HSE06 predicts that VSbO₄ (vanadium antimonate) (Cc, #9) has a theoretical least direct gap of 2.69 eV.

r2SCAN+rVV10, for the best-conducting or the mean polarisation predicts that BaPtZn₄ (P6̄m2, #187) has an energy of the lowest plasmon for the best-conducting or the mean polarisation of 10.51 eV.

the Bethe-Salpeter equation (on r2SCAN's bands) predicts that KMgH3 (Pm-3m) has a binding energy of the lowest singlet exciton by the Bethe-Salpeter equation of 0.847 eV, a height of the first bright exciton above the lowest singlet of 0.000 meV, a total oscillator strength of the first bright exciton of 50.67 per nm³ and a height of the lowest singlet exciton above the lowest triplet of 583.5 meV.

r2SCAN+rVV10 predicts that beta-lithium metatitanate has a density-of-states mass of the electrons of 3.66 mₑ, an electron mass in the lightest direction of 1.71 mₑ, an electron mass in the heaviest direction of 3.12 mₑ, an electrons' distance to the next band at their edge of 0.27 eV, a density-of-states mass of the holes of 5.85 mₑ and a hole mass in the lightest direction of 1.11 mₑ.

r2SCAN gives double perovskite Na₂LiAlH₆ a volume of 10 Å³/atom.

the learned potential PET-MAD, at its own relaxed structure and not DFT's gives Rh₂InSn₂ (P3̄m1, #164) a volume in a learned potential, at its own relaxed structure of 19.36 Å³ per atom, a formation energy in a learned potential, at its own relaxed structures of -0.456 eV per atom and an energy above rivals in a learned potential, at its own relaxed structures of 10 meV per atom.

r2SCAN gives CsGaSe₂ (C2/c, #15) a density of 4.28 g/cm³, an energy above competing phases of 13 meV/atom and a cohesive energy of 3.31 eV/atom.

r2SCAN+rVV10 gives SrMg₅SbAs₃ (P3m1, #156) a density-of-states mass of the electrons of 1.63 mₑ, an electron mass in the lightest direction of 0.28 mₑ, an electron mass in the heaviest direction of 1.24 mₑ, an electrons' distance to the next band at their edge of 0.58 eV, a density-of-states mass of the holes of 1.90 mₑ and a hole mass in the lightest direction of 0.51 mₑ.

r2SCAN gives Na₂BaSbH (P4/mmm, #123) an electronic permittivity by r2SCAN of 8.03.

r2SCAN+rVV10 with independent particles and r2SCAN+rVV10's gap predicts that Ca3AsP (R-3) has an electronic permittivity by independent particles of 7.17 and a spread of the onset of absorption between polarisations of 0.36 eV.

r2SCAN+D4 predicts that Ac₂GeTe₇ (Cmm2, #35) has a formation energy of -1.0 eV/atom.

HSE06 predicts that RbScO₂ (I4̄2d, #122) has a theoretical least direct gap of 4.99 eV and a density of 3.51 g/cm³.

r2SCAN+D4 gives GaSe (gallium selenide) (P3m1, #156) a volume of 25 Å³/atom. As measured, GaSe (P63/mmc) has a volume of 24.13 Å³/atom (diffraction).

r2SCAN gives KICl₂ (potassium dichloroiodate) (R3̄m, #166) a formation energy of -1.2 eV/atom.

r2SCAN predicts that TaNS (R3̄m, #166) has a theoretical band gap of 1.1 eV.

PBE gives NaVWO₆ (R3, #146) a net magnetic moment of 0.0 μB/atom.

r2SCAN+rVV10 gives Ca2YAgSe4 (Cmmm) (remark: without LO-TO splitting) a highest zone-center phonon frequency of 252 cm-1.

r2SCAN gives Na₂Ca₅O₅ (I4/mmm, #139) a theoretical band gap of 0.0 eV.

r2SCAN+rVV10 with independent particles and HSE06's gap, at long wavelengths predicts that Hg4SiS6 (Cc) has a long-wave birefringence by independent particles of 0.055 and a long-wave refractive index by independent particles of 2.72.

r2SCAN predicts that Hf₂NbSb (I4̄, #82) has a density of 11.21 g/cm³, an energy above competing phases of 90 meV/atom, a cohesive energy of 5.75 eV/atom and a states at Fermi level of 0.62 per eV per atom.

r2SCAN+rVV10, averaged at 300 K predicts that vacancy-ordered double perovskite Rb2PtBr6 (Fm-3m) has a mean hole mass of 1.44 mₑ.

a learned potential, harmonic, on a structure that the potential relaxed and DFT didn't gives SI₂Cl₂ (P2/c, #13) a lowest optical phonon at Γ (negative if imaginary) by a learned potential of 26 cm⁻¹, a highest phonon at Γ without the LO shift by a learned potential of 527 cm⁻¹, a lowest phonon among the waves that double the cell (negative if imaginary) by a learned potential of -15 cm⁻¹, a most imaginary phonon (negative, or 0 if there is none) by a learned potential of -15 cm⁻¹ and a top of the phonon spectrum by a learned potential of 527 cm⁻¹.

HSE06 predicts that NaBiTe₂ (R3̄m, #166) has a theoretical least direct gap of 1.86 eV.

r2SCAN predicts that ScInS₂Cl₂ (P2/c, #13) has a net magnetic moment of 0.0 μB/atom.